PBEsol run on WMo2 (#12), biaxial ε_∥ = -1%, (001) plane finished: volume per atom = 15.3 A^3/atom
r2SCAN run on cubic perovskite CaSnO3 (Pm-3m) finished: volume per atom = 13.0 A^3/atom; vs experiment: volume = 10.97 Å³/atom (diffraction)
PET-OMat-S (machine-learned potential) run on LaNiGa2 (#65) finished: volume per atom = 20.0 A^3/atom
RPBE run on hcp Ag (P63/mmc) finished: volume per atom = 18.9 A^3/atom; vs experiment: volume = 17.81 Å³/atom (diffraction)
vdW-DF-C09 run on Cs2HgSe (#225) finished: volume per atom = 36.0 A^3/atom
PBEsol run on HfSiO4 (Cmmm), at 1.5 GPa finished: volume per atom = 10.0 A^3/atom; vs experiment: HfSiO4 (I41/amd) at ambient pressure: volume = 10.73 Å³/atom (diffraction)
PBE+D3(BJ) run on InGaSeTe (#186) finished: volume per atom = 29.5 A^3/atom
PBE run on HCdOF (#186) finished: volume per atom = 12.9 A^3/atom
SevenNet-0 (machine-learned potential) run on orthorhombic CaCl2 (Pnnm) finished: volume per atom = 29.3 A^3/atom; vs experiment: volume = 28.09 Å³/atom (diffraction)
AM05 run on cubic SrF2 (Fm-3m), +2.4% biaxial strain in the (110) plane finished: volume per atom = 16.7 A^3/atom; vs experiment: unstrained SrF2 (Fm-3m): volume = 16.26 Å³/atom (diffraction)
PBEsol run on Ba2HfTiO6 (Fm-3m) finished: volume per atom = 13.4 A^3/atom
LDA run on Nb4CS3 (#156) finished: volume per atom = 14.1 A^3/atom